{"formula": "Al2YSi2", "sg": "P-3m1", "xc": "r2SCAN", "density of states within about 0.2 eV of the Fermi level [states/eV per atom]": 0.306}
{"formula": "Ta2Si", "sg": "I4/mcm", "xc": "MS2", "density of states within about 0.2 eV of the Fermi level [states/eV per atom]": 0.549}
{"formula": "ordered CoNiSi0.5Ge0.5", "sg": "P3m1", "xc": "WC", "density of states within about 0.2 eV of the Fermi level [states/eV per atom]": 0.791, "largest spin moment on one atom [μB]": 0.000}
{"formula": "PbSiGe2", "sg": "P3m1", "xc": "PBEsol", "density of states within about 0.2 eV of the Fermi level [states/eV per atom]": 0.158}
{"formula": "delta′-NbN", "case": "at a pressure of 10 GPa", "expt.": "NbN (Fm-3m): plasma energy = 7.17 eV (film, 295 K, Drude-Lorentz fit to published optical spectra), plasma energy = 10.6 eV (film, ellipsometry)", "xc": "PBE", "density of states within about 0.2 eV of the Fermi level [states/eV per atom]": 0.197, "mean Fermi velocity [10⁵ m/s]": 4.707, "Drude plasma energy (mean over directions) [eV]": 3.426, "Drude plasma energy (in the basal plane) [eV]": 3.196, "Drude plasma energy (along c) [eV]": 3.843, "resistivity times mean free path, ρλ (mean over directions) [10⁻¹⁶ Ω m²]": 21.16}
{"formula": "Sn2ZnCuO6", "sg": "R3", "xc": "PBE+U", "density of states within about 0.2 eV of the Fermi level [states/eV per atom]": 0.426, "spin polarisation near the Fermi level [%]": -99.69, "largest spin moment on one atom [μB]": 0.588}
{"formula": "C11b WSi2", "xc": "rSCAN", "density of states within about 0.2 eV of the Fermi level [states/eV per atom]": 0.074}
{"formula": "InCu2Y", "sg": "Fm-3m", "case": "in the ScCu2In lattice", "xc": "PW91", "density of states within about 0.2 eV of the Fermi level [states/eV per atom]": 0.317, "mean Fermi velocity [10⁵ m/s]": 6.931}